{"compound": "pyrite-type iridium dioxide", "system": "+2% biaxial strain in the (111) plane", "method": "PW91", "mean atomic volume [Å³/atom]": 10, "measured": "unstrained IrO2 (P42/mnm): volume 10.68 Å³/atom (diffraction)"}
{"compound": "HfSi5N8", "space_group": "No. 6", "system": "+1.2% biaxial strain in the (001) plane", "method": "GFN1-xTB (tight binding)", "computed bandgap [eV]": 1.8}
{"compound": "KTiSe2", "space_group": "No. 160", "system": "-3% biaxial strain in the (0001) plane", "method": "AM05", "total magnetic moment per atom [μB per atom]": 0.0}
{"compound": "Hg6S5Se", "space_group": "No. 156", "method": "PET-MAD-S 1.6 (machine-learned potential)", "G_Hill [GPa]": 12.46, "VRH-averaged elastic modulus E [GPa]": 34.64, "elastic stiffness c11 [GPa]": 70.16, "elastic stiffness c12 [GPa]": 47.04, "elastic stiffness c13 [GPa]": 38.87, "elastic stiffness c33 [GPa]": 80.88}
{"compound": "AsSb3Se2Te4", "space_group": "No. 6", "method": "PET-OMat-S+D3(BJ) (machine-learned potential)", "remark": "without LO-TO splitting", "highest optical phonon frequency at Γ [cm^-1]": 181}
{"compound": "Pt2GeNi", "space_group": "No. 31", "method": "PBE", "density [g cm⁻³]": 14.16, "average distance from each atom to its closest neighbor [angstrom]": 2.519, "lattice parameter a [angstrom]": 3.521, "lattice constant b [angstrom]": 5.388, "c lattice constant [angstrom]": 6.444, "average Ni-site bond length (6 nearest neighbors) [angstrom]": 2.543}
{"compound": "B3 silver(I) chloride", "method": "r2SCAN", "E_form [eV atom⁻¹]": -0.6, "measured": "AgCl (Fm-3m): formation enthalpy -127 kJ/mol (298.15 K)"}
{"compound": "MgCdPI", "space_group": "No. 156", "system": "-0.5% biaxial strain in the (0001) plane", "method": "LDA", "mean atomic volume [Å³/atom]": 29}
{"compound": "Sn2SSe", "space_group": "No. 123", "system": "-1.6% uniaxial strain along [100]", "method": "SevenNet-0 (machine-learned potential)", "min. optical phonon freq. at Γ (imag. as negative) [cm^-1]": -120.8}
{"compound": "Na3Hg", "space_group": "No. 225", "method": "PBEsol", "min. optical phonon freq. at Γ (imag. as negative) [cm^-1]": 63.40}
{"compound": "MgLa2O4", "space_group": "No. 139", "method": "PBEsol", "mean atomic volume [Å³/atom]": 13}
{"compound": "La2GaAlO6", "space_group": "C2/m", "method": "LDA", "mean atomic volume [Å³/atom]": 11}